According to r2SCAN+rVV10, PbHfSe3 (Pnma) has a calculated VBM–CBM gap of 1.17 eV. At the r2SCANh level, GaLaO6RaTi (R3, #146) shows a calculated VBM–CBM gap of 4.27 eV. At the r2SCANh level, AlBiCaO6Ti (Pc, #7) shows a calculated VBM–CBM gap of 3.48 eV. According to HSE06, BiO6PbYZr (P4bm, #100) has a calculated VBM–CBM gap of 2.60 eV. According to DD-r2SCANH with spin-orbit coupling, double perovskite Ba2O6SbY has a calculated VBM–CBM gap of 7.01 eV. According to HSE06, O4Pb2Ti (P42/mbc, #135) has a calculated VBM–CBM gap of 2.70 eV. Measurements on BiLiMg (antifluorite type, F-43m) find a band gap of 0.4 eV. At the r²SCAN level, BiLiMg (Cmmm, #65) (remark: without spin-orbit coupling) shows a calculated VBM–CBM gap of 0.05 eV. At the r2SCAN+rVV10 level, Ba7LaSi16 (P-3m1, #164) shows a calculated VBM–CBM gap of 0.00 eV. At the HSE06 level, F10Hf2K4O2 (C2/m, #12) shows a calculated VBM–CBM gap of 6.22 eV. According to DD-r2SCANH with spin-orbit coupling, Ag2MgTe2 (P-3m1, #164) has a calculated VBM–CBM gap of 1.36 eV. At the HSE06 level, ordered Sb2Te0.5Se2.5 (R3m, #160) shows a calculated VBM–CBM gap of 0.25 eV. As measured, Sb2Se3 (Pnma) has a band gap of 1.2 eV (300 K). At the HSE06 level, diantimony triselenide (C2/m, #12) shows a calculated VBM–CBM gap of 0.83 eV. Experiment gives GeHg2Se4 (I-4) a band gap of 1.17 eV (powder, UV-vis diffuse reflectance). According to DD-RSH-CAM with spin-orbit coupling, GeHg2Se4 (P-42m, #111) has a calculated VBM–CBM gap of 1.31 eV. According to HSE06+D3, ClIO (R-3, #148) has a calculated VBM–CBM gap of 2.81 eV. According to HSE06, cerium oxyselenide (Pnnm, #58) has a calculated VBM–CBM gap of 2.56 eV. At the HSE06 level, ordered Cd0.5Zn0.5Ge0.5Si0.5As2 (I-4, #82) shows a calculated VBM–CBM gap of 1.06 eV. At the HSE06 level, GaLiO6SbTl (R3, #146) shows a calculated VBM–CBM gap of 2.59 eV. At the HSE06 level, scheelite strontium tungsten oxide (I41/a, #88) shows a calculated VBM–CBM gap of 6.07 eV. According to HSE06, Ba3BiC4Cs4F3O12Se (Pmm2, #25) has a calculated VBM–CBM gap of 1.47 eV. At the HSE06 level, Al3O6Sc (R3, #146) shows a calculated VBM–CBM gap of 7.15 eV. Measurements on WS2 (P63/mmc) find a band gap of 1.35 eV (indirect). According to HSE06, 2H-tungsten(IV) sulfide has a calculated VBM–CBM gap of 1.66 eV. In the lab, CaSiN2 (Pbca) shows an optical gap of 4.16 eV (orthorhombic, approximate value, diffuse reflection spectrum). According to HSE06, calcium silicon nitride (Pbca, #61) has a calculated VBM–CBM gap of 4.83 eV. According to HSE06, ordered Sn0.25Ge0.25Si0.5 (I-42d, #122) has a calculated VBM–CBM gap of 1.05 eV. At the r²SCAN level, Ag6AuLi (P4/mmm, #123) shows a calculated VBM–CBM gap of 0.00 eV.